Simulation summary

* Ti2NbN3 in Immm, biaxially strained by +0.75% in the (001) plane: rev-vdW-DF2 electronic density of states near the Fermi level (within about 0.2 eV) 0.431 states/eV per atom
* VSnS3Se in P3m1: PBE+D3(BJ) net spin moment 0.17 μ_B/atom
* boron nitride in P-6m2: r²SCAN+rVV10 computed Eg 4.89 eV; vs experimental value: optical gap 6.04 eV (deep-UV cryogenic micro-photoluminescence of the exciton)
* Mg3MnZn2O6 in P3m1, P3m1 order with 12% unlike pairs: r²SCAN electronic density of states near the Fermi level (within about 0.4 eV) 0.019 states/eV per atom, maximum local spin moment 3.974 μ_B, total energy with respect to the P3m1 configuration with 25% unlike-atom pairs -0.348 meV/atom
* K2SnGeCl6 in Pm, biaxially strained by +1.5% in the (100) plane: LDA (remark: doubtful) hole eff. mass (directional harmonic avg.) 0.950 mₑ
* marcasite-type copper diselenide, (001) plane strained biaxially by +1.6%, remaining dimensions unchanged: PBEsol computed Eg 0.00 eV; vs experimental value: unstrained CuSe2 (phase not stated): band gap 0 eV (a metal, no gap)
* RbGaCuN2 in P-4m2, [001] axis strained uniaxially by +1%: LDA electronic density of states near the Fermi level (within about 0.2 eV) 0.780 states/eV per atom, ΔE vs. the undeformed cell 0.294 meV/atom
* Zn2SSe in Ima2: PBEsol+D3(BJ) energy relative to the R3m ordering -1.550 meV/atom
* NbZr2O6 in Immm, -2.4% biaxial strain in the (001) plane, other dimensions held: PBE electronic density of states near the Fermi level (within about 0.2 eV) 0.599 states/eV per atom, ΔE vs. the undeformed cell 23.58 meV/atom, average in-plane stress (tensile positive) -14.83 GPa
* Pr2MgSnO6 in P4/mmm: PBEsol calculated density 6.991 g/cm^3, mean nearest-neighbour distance 2.097 Å, lattice constant a 3.945 Å, cell parameter along the c axis 7.951 Å, average distance from the Pr site to its 12 nearest neighbors 2.806 Å
* ordered WSe1.5S0.5, atomically thin sheet: PBEsol computed direct band gap 1.693 eV
* Mg2Hg2SeTe3 in Fmm2: PBE ΔHf -0.60 eV atom⁻¹
* HfVNbN3 in Imm2, at 16 GPa: MACE-MPA-0 (machine-learned potential) atomic volume 10.1 Å³ per atom
* ordered Sn0.25Ge0.75O2 in Immm, [010] axis strained uniaxially by +2.4%: PBE+D3 electron effective mass m* 0.19 mₑ
* Ru3Ga2Sb2 in C2/m: PET-OMat-S (machine-learned potential) Voigt–Reuss–Hill shear modulus 37.61 GPa, E_Hill 100.4 GPa
* TiBr3, sheet, +1.5% uniaxial strain along a shortest lattice vector: PET-OMat-S (machine-learned potential) ΔE vs. the undeformed cell -0.793 meV/atom, 2D uniaxial stress σ (positive in tension) 0.129 N/m
* Pd2Pt2SeSTe2 in P3m1, lattice fixed to that of Pd2Ni2SeSTe2: PBE mean nearest-neighbour distance 2.622 Å, average distance from the Pt site to its 8 nearest neighbors 2.656 Å
* MnPtNi6 in Pmm2: LDA electronic density of states near the Fermi level (within about 0.2 eV) 1.480 states/eV per atom, spin polarisation near the Fermi level -46.08 %, maximum local spin moment 3.208 μ_B
* Y2Sc2InN5 in R3m: PET-OMat-S (machine-learned potential) ΔHf -1.41 eV atom⁻¹
* VSSe in P-6m2, biaxially strained by +2% in the (0001) plane: PBE+D3(BJ) electronic density of states near the Fermi level (within about 0.2 eV) 0.441 states/eV per atom, spin polarisation near the Fermi level -40.62 %, maximum local spin moment 0.835 μ_B, ΔE vs. the undeformed cell 7.835 meV/atom, average in-plane stress (tensile positive) 3.716 GPa
* CdHgSeTe in P3m1: PBEsol (remark: without LO-TO splitting) highest Γ-point phonon frequency 175 cm⁻¹
* Ba2MnFeO6 in P4/mmm, biaxially strained by +1% in the (001) plane: PBEsol net spin moment 0.67 μ_B/atom
* Li2CuNbO4 in P-6m2: MACE-MPA-0 (machine-learned potential) lowest optical phonon frequency at Γ (imaginary shown as negative) 49.05 cm⁻¹
* Fe2Co in R32, biaxially strained by -0.75% in the (0001) plane: PBEsol εzz (z normal to the (0001) plane) 0.400 %